First-principles data

Formula  Symmetry  Case  Functional  Remark  Result  experiment
CaMgIn  P4/nmm  at 1 GPa  DFT-r2SCAN  -  a-axis lattice constant 4.446 Å; unit cell dimension c 8.241 Å; ρ 3.653 g/cc; mean NN distance 3.089 Å; shortest Ca nearest-neighbour distance 3.257 Å; longest Ca bond length in the first coordination shell 4.014 Å  -
HfPt<sub>2</sub>Au  I4/mmm  -  DFT-r2SCAN  -  volume per atom 16.7 A^3/atom  -
HfW<sub>3</sub>B<sub>4</sub>  Pmm2  -  DFT-PBEsol  -  resistivity ρ at 300 K 20.9 μΩ cm  -
MoMnFeAl  P4mm  -  MS1  -  volume per atom 12.5 A^3/atom  -
NaSrIrH6  P3m1  -  DFT-r2SCAN  without LO-TO splitting  ω<sub>max</sub>(Γ) 2066 cm⁻¹  -
YGa  Cmcm  -  r²SCAN+SOC  without LO-TO splitting  ω<sub>max</sub>(Γ) 202 cm⁻¹  -
LaLi<sub>4</sub>Ag<sub>2</sub>  I4/mmm  on the lattice of LaPd4Ag2  HSEsol+SOC  -  density of states N(E) averaged over approximately E<sub>F</sub> ± 0.2 eV 0.482 states/eV per atom  -
In<sub>2</sub>GaAlP<sub>3</sub>Bi  Cm  -  DFT-PBEsol  -  bulk modulus 62 GPa  -
ZrNbRe2  P4/mmm  -  HSEsol  -  density of states N(E) averaged over approximately E<sub>F</sub> ± 0.2 eV 0.471 states/eV per atom; average electron speed at the Fermi level 6.334 10⁵ m/s  -
Al<sub>3</sub>P<sub>2</sub>As  Cm  -  DFT-PBEsol  -  volume per atom 21.2 A^3/atom  -
CuAu  P-3m1  on the lattice of PtAu  DFT-PBEsol  -  density of states N(E) averaged over approximately E<sub>F</sub> ± 0.2 eV 0.317 states/eV per atom; average electron speed at the Fermi level 10.53 10⁵ m/s; direction-averaged Drude plasma frequency 7.769 eV; intraband plasma energy for polarisation parallel to the basal plane 8.598 eV; Drude plasma frequency for light polarized along c 5.764 eV; (ρλ)_avg over directions 8.957 10⁻¹⁶ Ω m²  -
Al<sub>6</sub>As<sub>5</sub>Sb  C222  -  GFN1-xTB (tight binding)  -  Debye temperature from elastic constants 297.7 K  -
Rh<sub>5</sub>Sb<sub>3</sub>  Cmmm  -  r²SCAN+SOC  -  formation energy from the elements -0.23 eV per atom  -
SnAs<sub>3</sub>  Pmm2  -  DFT-r2SCAN  -  a-axis lattice constant 3.879 Å; unit cell dimension b 5.533 Å; unit cell dimension c 4.342 Å; ρ 6.120 g/cc; mean NN distance 2.606 Å; average distance from As to its 6 nearest neighbors 2.885 Å  -
In<sub>2</sub>Sb<sub>2</sub>TeSe<sub>5</sub>  Pm  -  BEEF-vdW  doubtful  orientationally averaged effective hole mass (harmonic average) 0.500 m0  -
CrAu5  Pmmm  -  DFT-r2SCAN  -  a-axis lattice constant 4.036 Å; unit cell dimension b 4.155 Å; unit cell dimension c 12.30 Å; ρ 16.69 g/cc; mean NN distance 2.850 Å  -
Ti3Mn3Ir2RhSn3  Imm2  -  DFT-r2SCAN  -  ρ 10.77 g/cc; mean NN distance 2.661 Å; a-axis lattice constant 4.375 Å; unit cell dimension b 13.13 Å; unit cell dimension c 6.188 Å; average distance from Rh to its 8 nearest neighbors 2.675 Å  -
La2Zn2GeSn  P-6m2  -  DFT-r2SCAN  -  density of states N(E) averaged over approximately E<sub>F</sub> ± 0.2 eV 0.650 states/eV per atom; isotropic shear modulus μ (Hill approximation) 50.30 GPa; VRH Young's modulus 122.2 GPa; stiffness matrix element C11 154.2 GPa; stiffness matrix element C12 47.73 GPa; stiffness matrix element C13 36.37 GPa  -
Cu5Ga  Cmmm  -  DFT-r2SCAN  -  volume per atom 11.9 A^3/atom  -
ordered TaGe<sub>0.25</sub>Si<sub>1.75</sub>  P4mm  -  HSE12s+SOC  -  volume per atom 14.6 A^3/atom  -
NaLuAs<sub>2</sub>O<sub>6</sub>  R3  -  DFT-r2SCAN  -  frequency of the lowest Γ-point optical mode (negative values denote imaginary frequencies) -104.8 cm⁻¹; one-third of the trace of the high-frequency dielectric tensor 4.728; directionally averaged long-wavelength refractive index 2.175  -
AgCdIrH<sub>6</sub>  F-43m  -  PET-MAD-S 1.6 (machine-learned potential)  -  volume per atom 9.0 A^3/atom  -
MoNb<sub>5</sub>N<sub>6</sub>  P-62m  -  DFT-HSE06  -  calculated band gap 0.00 eV  -
SrCu<sub>3</sub>Si<sub>2</sub>  P6/mmm  -  optB88-vdW  -  volume per atom 16.6 A^3/atom  -
ordered Mg<sub>0.5</sub>Zn<sub>0.5</sub>Cu<sub>2</sub>  F-43m  -  DFT-PBEsol  -  bulk modulus 118 GPa  -
anticotunnite lithia  -  -  r²SCAN+D4  without LO-TO splitting  ω<sub>max</sub>(Γ) 692 cm⁻¹  Li2O (antifluorite, Fm-3m): highest zone-centre phonon 520 cm⁻¹ (powder, Raman spectroscopy)
Lu2Cl3I3  P-6  -  DFT-PBEsol  doubtful  electron effective mass 0.71 m0  -
Na<sub>2</sub>CdSnS<sub>4</sub>  I-4  +3.38% shear strain between [110] and [001]  DFT-r2SCAN  -  frequency of the lowest Γ-point optical mode (negative values denote imaginary frequencies) 73.00 cm⁻¹; one-third of the trace of the high-frequency dielectric tensor 4.156; directionally averaged long-wavelength refractive index 2.039  -
MnP-type platinum monogermanide  Pnma  +1.5% biaxial strain in the (001) plane  DFT-PBEsol  -  calculated band gap 0.00 eV  unstrained PtGe (B31, Pnma): band gap 0 eV (a metal, no gap)
LaCuSi  P6<sub>3</sub>/mmc  -4.5% uniaxial strain along [11-20]  r²SCAN+SOC  -  density of states N(E) averaged over approximately E<sub>F</sub> ± 0.2 eV 0.620 states/eV per atom  -
CaPdNiP<sub>2</sub>  I-4m2  +3.6% uniaxial strain along [001]  DFT-r2SCAN  without LO-TO splitting  ω<sub>max</sub>(Γ) 354 cm⁻¹  -
Cu<sub>6</sub>SnWSe<sub>8</sub>  F-43m  -  PET-MAD-S 1.6 (machine-learned potential)  -  isotropic aggregate V<sub>P</sub> 3.611 km/s; transverse elastic wave velocity in the polycrystal 1.841 km/s; Debye temperature from elastic constants 217.7 K  -